First-principles data

Q: What does PBE+U give for rubidium iron tin oxide (RbFeSn₃O₈) in Cm?
A: The volume is 14.0 Å3/atom.

Q: What does DFT (PBEsol) give for tungsten titanium silicide (WTi₃Si₄) in Pmm2 (external pressure of 8 GPa)?
A: The volume is 13.8 Å3/atom.

Q: What does PBE+D3(BJ) give for Mo2 Nb2 S5 Se3 in P3m1 (+1.6% (0001) biaxial strain)?
A: The volume is 19.3 Å3/atom.

Experiment gives MgAg3 (Pm-3m) a volume of 17.34 Å³/atom (diffraction).
Q: What does PET-OMAD-S (machine-learned potential) give for intermetallic MgAg₃ in Cmmm?
A: The volume is 17.1 Å3/atom.

Q: What does PET-MAD-S 1.6+D3(BJ) (machine-learned potential) give for ordered Bi₂S₁.₅Te₁.₅ in R3m (+4.5% (001) biaxial strain)?
A: The volume is 30.9 Å3/atom.

Measurements on BN (F-43m) find a volume of 5.91 Å³/atom (diffraction).
Task: estimate the PET-MAD-S 1.6+D3(BJ) (machine-learned potential) result for wurtzite BN.
Answer: volume 5.8 Å3/atom

Task: estimate the DFT (PBEsol) result for manganese aluminum arsenide (Mn₂AlAs₃) in P6̄m2 (external pressure of 9 GPa).
Answer: volume 14.4 Å3/atom

Q: What does PET-OMAD-S (machine-learned potential) give for S1 Se1 Sn4 Te2 in P2/m (+3% (001) biaxial strain)?
A: The volume is 28.4 Å3/atom.

Q: What does PET-OMat-S (machine-learned potential) give for ordered In₀.₇₅Ga₀.₂₅S in I4̄2m?
A: The volume is 25.3 Å3/atom.

Q: What does DFT (PBE) give for PbTiSb2 in R3m?
A: The volume is 36.6 Å3/atom.

Task: estimate the MS2 result for Ta3ZrC4 in Cmmm.
Answer: volume 11.4 Å3/atom

Task: estimate the DFT (PBE) result for intermetallic Ti₂V₈MnBi₅ in I422.
Answer: volume 18.2 Å3/atom